Calculated properties

Ti3Ir2CuGa2Al [Amm2] was studied in SevenNet-0 (machine-learned potential), where its bulk modulus B0 equals 130 GPa.
Within PET-OMAD-S (machine-learned potential), Cs2SiS3 [C2/m] (-2.25% uniaxial strain along [010]) is found to have a mean atomic volume of 32 Å³ per atom.
VFe3 [Pm-3m] (-0.5% uniaxial strain along [111]) was studied in r²SCAN-L (remark: doubtful), where its total magnetic moment per atom equals 1.2 μB/atom.
Within HISS, Li3CeBi2 [P-3m1] (+0.75% biaxial strain in the (10-10) plane) is found to have a mean atomic volume of 24 Å³ per atom. When unstrained Li3CeBi2 (P-3m1) is measured, the volume is 23.63 Å³/atom (200 K, diffraction).